Simulation summary

Q: What does rev-vdW-DF2 give for Sn5S7 (space group P-3m1) (+1.6% biaxial strain in the (0001) plane)?
A: The volume is 23.6 Å³ per atom.

Task: estimate the LAK result for TlPtBiO$_6$ (space group P312) ((10$\bar{1}$0)-plane biaxial strain: +1.6%).
Answer: density of states within about 0.2 eV of the Fermi level 0.153 states/eV per atom

Task: estimate the SevenNet-0 (machine-learned potential) result for Sc4Ag2AuAl (space group R-3m).
Answer: energy of formation -0.51 eV per atom

Task: estimate the DFT-r2SCAN result for KFeTa$_2$O$_6$ (space group Fm$\bar{3}$m) (remark: not the ground state).
Answer: shear modulus (Hill average) 100.4 GPa, Young's modulus (Hill average) 262.5 GPa, elastic constant C11 451.3 GPa, elastic constant C12 114.9 GPa, elastic constant C44 70.13 GPa and Poisson's ratio (Hill average) 0.307

Task: estimate the PET-MAD-S 1.6 (machine-learned potential) result for La$_4$GeAsTe$_2$ (space group P2/m).
Answer: lowest optical phonon at the zone centre (negative if imaginary) 58.84 cm⁻¹

Task: estimate the rev-vdW-DF2 result for NbMo$_3$Se$_6$Te$_2$ (space group P3m1) ((0001)-plane biaxial strain: +0.8%).
Answer: volume 22.2 Å³ per atom

Task: estimate the DFT-PBEsol result for Pb3FeNb2O9 (space group P-3m1).
Answer: volume 12.9 Å³ per atom

Q: What does BEEF-vdW give for Ta$_2$VSnSe$_8$ (space group P3m1)?
A: The calculated band gap is 0.00 eV.

Q: What does WC give for Pt$_2$Ti$_3$Si$_4$ (space group P3m1)?
A: The density of states within about 0.2 eV of the Fermi level is 0.882 states/eV per atom.

Task: estimate the DFT-PBEsol result for MnFe2Co2 (space group Fmm2).
Answer: lattice constant a 2.762 Å, lattice constant b 3.964 Å, lattice constant c 19.82 Å, density 8.707 g/cm³, mean distance to the nearest neighbour 2.414 Å and shortest distance from Mn to its first shell of neighbours 2.415 Å

Q: What does DFT-HSE06 give for Sr$_2$BiTaO$_6$ (space group Fm$\bar{3}$m)?
A: The density is 7.149 g/cm³, the mean distance to the nearest neighbour is 2.210 Å, the lattice constant a is 8.501 Å and the mean distance from the Sr site to its 12 nearest neighbours is 3.009 Å.

Task: estimate the TASK result for PbTiSe$_3$ (space group Amm2).
Answer: mean electron mass 0.83 electron masses

Task: estimate the DFT-PBEsol result for cubic perovskite strontium ferrate(IV) (space group Pm$\bar{3}$m) ((111)-plane biaxial strain: +1%).
Answer: net moment 0.69 μB per atom
Measurements on unstrained SrFeO3 (Pm-3m) find a saturation moment per atom of 0.7 μB (in a saturating field, 4 K, pulsed-field magnetization along [111]).

Task: estimate the SevenNet-l3i5 (machine-learned potential) result for Sr$_2$ZrSnO$_6$ (space group Pmm2).
Answer: bulk modulus 134 GPa

Q: What does r²SCAN+D3(BJ) give for InGaS$_3$ (space group Cmc2$_1$) (-0.5% uniaxial deformation along [001])?
A: The hole mass (harmonic mean over directions) is 0.807 m_e, the energy relative to the unstrained cell is 0.225 meV/atom and the uniaxial stress, positive in tension is -0.595 GPa.

Task: estimate the r²SCAN+rVV10 result for CrRu$_2$Rh$_6$ (space group C2/m).
Answer: density of states within about 0.2 eV of the Fermi level 1.046 states/eV per atom

Task: estimate the PET-MAD-S 1.6 (machine-learned potential) result for BaVAsO$_6$ (space group P312) (remark: without LO-TO splitting).
Answer: top optical phonon 730 cm⁻¹

Q: What does DFT-HSE06 give for BiO$_2$ (bismuth dioxide) (space group C2/c) ((100)-plane biaxial strain: +3%) (remark: doubtful: two programs disagree under PBEsol)?
A: The energy relative to the unstrained cell is 9.416 meV/atom.

Q: What does rigid-ion Morse (force field) give for Sc$_2$Ti$_2$O$_7$ (space group Fd$\bar{3}$m)?
A: The shear modulus (Hill average) is 79.56 GPa, the Young's modulus (Hill average) is 208.6 GPa, the elastic constant C11 is 384.7 GPa, the elastic constant C12 is 83.53 GPa, the elastic constant C44 is 50.37 GPa and the Poisson's ratio (Hill average) is 0.311.

Task: estimate the DFT-PBEsol result for CsH (cesium hydride) (space group Fm$\bar{3}$m) (using the RbH cell parameters).
Answer: bulk modulus 17 GPa
As measured, unstrained CsH (6-coordinated) has a bulk modulus of 8 GPa.

Q: What does sX-LDA give for Mo3S5Se (space group R3) (on the lattice of Sn3S5Se)?
A: The calculated band gap is 0.87 eV.

Q: What does EAM (force field) give for Fe5Pt4Ni (space group P4/mmm)?
A: The elastic constant C44 is 92.67 GPa, the Poisson's ratio (Hill average) is 0.375, the longitudinal speed of sound in a polycrystal is 4.213 km/s, the transverse speed of sound in a polycrystal is 1.883 km/s and the elastic Debye temperature is 272.8 K.

Q: What does DFT-PBEsol give for ZrIrCo$_4$ (space group F$\bar{4}$3m)?
A: The lowest optical phonon at the zone centre (negative if imaginary) is 122.2 cm⁻¹.

Task: estimate the DFT-r2SCAN result for NaRuBi$_2$O$_6$ (space group R3) (remark: doubtful: it includes the strain energy of another functional's geometry).
Answer: energy of formation -1.31 eV per atom

Q: What does DFT-r2SCAN give for NbPd$_2$CoSi$_4$ (space group Pm)?
A: The density is 7.051 g/cm³, the mean distance to the nearest neighbour is 2.361 Å, the lattice constant a is 5.519 Å, the lattice constant b is 3.643 Å, the lattice constant c is 5.683 Å and the β of the conventional cell is 100.5 °.

Task: estimate the DFT-PBEsol result for Sn$_4$Cd$_2$S$_3$Te$_3$ (space group P3m1).
Answer: volume 25.9 Å³ per atom

Task: estimate the HSE12 result for In$_4$GaB$_2$P$_7$ (space group Imm2).
Answer: onset of strong absorption (10 per μm) 2.918 eV, reflectance at 589 nm 29.64 %, refractive index at 589 nm 3.388, extinction coefficient at 589 nm 0.077, refractive index at 193 nm 2.220 and extinction coefficient at 193 nm 3.107

Task: estimate the rVV10 result for 1T-PtS2 (space group P-3m1) (+4.5% shear strain between [11-20] and [0001]).
Answer: calculated smallest direct gap 0.562 eV

Task: estimate the v2-sregTM result for GeBiTe$_3$ (space group R$\bar{3}$).
Answer: hole mass (harmonic mean over directions) 0.271 m_e

Task: estimate the PET-MAD-S 1.6 (machine-learned potential) result for Be$_2$Ag$_4$SiGeSe$_8$ (space group Amm2) (remark: without LO-TO splitting).
Answer: top optical phonon 513 cm⁻¹

Q: What does PET-OMat-S (machine-learned potential) give for AlNb$_2$Mo (space group P4/mmm)?
A: The shear modulus (Hill average) is 53.95 GPa, the Young's modulus (Hill average) is 145.6 GPa, the energy relative to the Immm structure is -28.11 meV/atom, the Poisson's ratio (Hill average) is 0.350, the longitudinal speed of sound in a polycrystal is 5.570 km/s and the transverse speed of sound in a polycrystal is 2.679 km/s.

Task: estimate the DFT-HSE06 result for HfPdCoGa (space group F-43m).
Answer: calculated band gap 0.00 eV